Calculated properties

When monoclinic Hf$_2$NbTi$_3$C$_6$ (space group C2/m) is calculated with SCAN (remark: doubtful: it includes the strain energy of another functional's geometry), the formation energy from the elements is -0.97 eV atom⁻¹.

When Ga2InAsSb2 (space group I-4m2) (+4.5% shear strain between [001] and [110]) is calculated with WC, the D(E) averaged from about 0.2 eV below to about 0.2 eV above E$_F$ is 0.380 states/eV per atom.

We ran DFT (LDA) on cubic niobium(IV) carbide and found that its D(E) averaged from about 0.2 eV below to about 0.2 eV above E$_F$ is 0.353 states/eV per atom, its average v$_F$ is 8.300 10⁵ m/s, its polycrystalline shear modulus in the Voigt-Reuss-Hill approximation is 232.7 GPa, its Hill Young's modulus E$_H$ is 567.1 GPa, its elastic stiffness coefficient c$_{11}$ is 757.4 GPa and its elastic stiffness coefficient c$_{12}$ is 124.9 GPa. Experimentally, NbC (Fm-3m) has a shear modulus of 198 GPa (room-temperature experiment of Brown et al. 1966), a Young's modulus of 580 GPa, a C11 of 620 GPa (rock salt, single crystal) and a C12 of 200 GPa (rock salt, single crystal).

When WTaGeSi3 (space group P4mm) (+4.5% shear strain between [100] and [001]) is calculated with PET-OMat-S (machine-learned potential), the strain energy is 14.67 meV per atom and the shear stress is 7.130 GPa.

We ran AM05 on monoclinic Lu$_4$AlNbO$_{10}$ (space group Cc) (remark: doubtful) and found that its harmonic average of the effective mass of holes over crystal directions is 7.418 m_e.

We ran DFT-PBE on tetragonal TeSO$_6$ (space group I4/mmm) (at 7.5 GPa) (remark: doubtful) and found that its D(E) averaged from about 0.4 eV below to about 0.4 eV above E$_F$ is 0.316 states/eV per atom.

When BaPbZr2O6 (space group Pmm2) is calculated with DFT-PBEsol, the polycrystalline shear modulus in the Voigt-Reuss-Hill approximation is 71.73 GPa and the Hill Young's modulus E$_H$ is 184.5 GPa.

When trigonal ordered In$_{0.5}$Ga$_{0.5}$S$_{0.375}$Se$_{0.625}$ (space group P3m1) is calculated with PBE+D3(BJ), the formation energy from the elements is -0.55 eV atom⁻¹.